Compound; Symmetry; Case; Method; Remark; Result; experimental value
lacunar spinel AlV₄S₈; F4̄3m; -; DFT-PBE; -; net spin moment 0.1 μB per atom; -
tetragonal PtS; -; -; LAK; -; formation energy from the elements -0.6 eV atom⁻¹; formation enthalpy -83.1 kJ/mol (cooperite (B17), 298 K)
BaFeF₄; Cmc2₁; structure relaxed at the r²SCAN level; DFT-HSE06; on the structure from r²SCAN, of the electrons alone, at long wavelengths; "refractive index n 1.54; refractive index anisotropy (Δn) 0.0368"; -
CaC2; I4/mmm; -; vdW-DF2; -; "unit-cell edge length a 3.940 angstrom; lattice parameter c 6.430 angstrom"; a = 3.886, c = 6.401 Å (powder, diffraction)
rutile RuO₂; -; -; optB88-vdW; -; "unit-cell edge length a 4.511 angstrom; lattice parameter c 3.129 angstrom"; a = 4.51, c = 3.11 Å (tetragonal)
CeN; Fm-3m; -; vdW-DF2; -; formation energy from the elements -1.6 eV atom⁻¹; formation enthalpy -326 kJ/mol (rock salt)
carlinite (Tl₂S); -; -; r²SCAN+D3; -; "unit-cell edge length a 12.226 angstrom; lattice parameter c 18.316 angstrom"; a = 12.12, c = 18.175 Å (X-ray diffraction)
B1 RbF; -; -; revPBE; -; calculated band gap 5.5 eV; band gap 10.3 eV (NaCl structure)
BiPS₄; Ibca; geometry from r2SCAN plus rVV10 nonlocal correlation; CAM-B3LYP; -; calculated band gap 4.9 eV; -
Er; P6₃/mmc; -; vdW-DF3-opt2; 4f moments left out; net spin moment 0.0 μB per atom; saturation moment per atom 9.1 μB (low-temperature saturation magnetization)
La₄Cu₆MnS₁₀; P1̄; -; revTPSS; -; calculated band gap 1.1 eV; -
NdScO3; Pnma; -; PBE+D3; -; formation energy from the elements -3.6 eV atom⁻¹; -